ZrTe2 (zirconium ditelluride), two-dimensional crystal, bilayer, 180° twist, Te on top of Te
functional: PBE+D3(BJ)
average DOS within approximately ±0.2 eV of the Fermi level: 0.306 states/eV per atom
interlayer binding energy of the bilayer: 0.317 J m-2

MoSe2 (molybdenum diselenide), two-dimensional crystal, 2L, θ = 180°, Se-over-hollow registry
functional: r2SCAN meta-GGA
CBM depth below vacuum: 3.98 eV

InGaS2, sheet, two layers, parallel, S over S
functional: PBE+D3(BJ)
lattice constant a: 3.722 Å
average nearest-neighbor distance: 2.446 Å
thickness t measured between outermost atomic centres: 13.54 Å
vertical separation of the two layer centers: 8.593 Å

HfSn3Se4S4 (Pm), superlattice, 4/4 stacking
functional: PBE+D3(BJ)
volume: 24.1 Å³ per atom

LuSc (P-6m2)
functional: GGA-PBEsol
remark: doubtful
volume: 25.8 Å³ per atom

Fe2Co2PdPtNi2 (Pmmm), superlattice, 1/1 stacking
functional: PET-OMat-S (machine-learned potential)
Hill shear modulus: 89.29 GPa
aggregate Young's modulus Y (VRH): 230.0 GPa

Mg2AuAgZn2 (P-6m2)
functional: GGA-PBE
E_f: -0.27 eV/atom

Cd2AsCl (P3m1)
functional: GGA-PBEsol
E_f: -0.32 eV/atom

MgCu2Si (P63/mmc)
functional: MACE-MPA-0 (machine-learned potential)
C44: 0.43 GPa
largest normal-mode wavenumber at the simulation cell's Brillouin-zone center: 371.3 cm⁻¹

FeBr2 (iron(II) bromide), two-dimensional crystal, bilayer, 180° twist, Br above subsurface Br
functional: DFT-LDA
work function Φ: 5.26 eV

Sc2SeTe2, two-dimensional crystal, parallel bilayer, Te-on-Te stacking
functional: PET-MAD-S 1.6+D3(BJ) (machine-learned potential)
interlayer binding energy of the bilayer: 0.332 J m-2

VS2, sheet, two layers, parallel, S over S
functional: PBE+D3(BJ)
total magnetic moment per atom: 0.29 μ_B/atom

Bi2Te2Se, two-dimensional crystal, bilayer, 180° twist, Te on top of Te
functional: PBE+D3(BJ)
CBM depth below vacuum: 4.47 eV

InTe (indium monotelluride), two-dimensional crystal, bilayer, 0° twist, Te at the hollow site
functional: HSE06 hybrid DFT
CBM depth below vacuum: 3.78 eV

TaNbMo2As4 (P-1), superlattice, 2/2 stacking
functional: GGA-PBE
crystallographic density D_x: 9.209 g/cm³
average nearest-neighbor distance: 2.555 Å
lattice constant a: 6.117 Å
unit-cell parameter b: 6.528 Å
unit cell dimension c: 6.913 Å
average distance from Nb to its 6 nearest neighbors: 2.673 Å

Ta2CN (P-62m), superlattice, 1/1 stacking
functional: GGA-PBE
computed electronic band gap: 0.00 eV

Ti2TaVMo2 (Imm2), 1 + 1 superlattice
functional: PET-OMAD-S (machine-learned potential)
Debye temperature (elastic): 317.8 K

MAX-phase Ti2AlN
functional: r2SCAN meta-GGA
volume: 13.1 Å³ per atom

HfNbC2 (P-6m2)
functional: GGA-PBEsol
average DOS within approximately ±0.4 eV of the Fermi level: 0.280 states/eV per atom

MoSTe, two-dimensional crystal
functional: r2SCAN+rVV10
computed minimum direct band gap: 1.624 eV

1T-titanium disulfide
functional: rev-vdW-DF2
volume: 18.6 Å³ per atom
measured: volume 18.96 Å³/atom (diffraction)

Mg3In3SiGe (Pm), 1 + 1 superlattice
functional: RPBE
volume: 24.6 Å³ per atom

MgO (magnesium oxide) (F-43m)
functional: GGA-PBEsol
computed electronic band gap: 3.48 eV
measured: MgO (Fm-3m): band gap 7.8 eV

Ta3Ti (Cmmm)
functional: rSCAN
computed electronic band gap: 0.00 eV

NiClBr, two-dimensional crystal, bilayer, 180° twist, Cl on top of Cl
functional: PBE+D3(BJ)
total magnetic moment per atom: 0.67 μ_B/atom

ordered Zr0.5Ti0.5N (C2/m)
functional: r2SCAN meta-GGA
average DOS within approximately ±0.4 eV of the Fermi level: 0.395 states/eV per atom

AgCuIn2Se2S2 (C2), 1 + 1 superlattice
functional: DFT-LDA
E_f: -0.46 eV/atom

FeCoPtNi (R3m)
functional: EAM (force field)
C44: 45.09 GPa

MnFeC2O6 (R-3), superlattice, 1/1 stacking
functional: WC
remark: not the ground state
total magnetic moment per atom: 0.90 μ_B/atom

GdScO3 (P3m1), 1 + 1 superlattice
functional: r2SCAN meta-GGA
electron effective mass: 1.02 m₀

Cd2TeSe (P63mc)
functional: r2SCAN meta-GGA
volume: 32.0 Å³ per atom

NaAgCl2 (P4/nmm), superlattice, 4/4 stacking
functional: r2SCAN meta-GGA
E_f: -1.36 eV/atom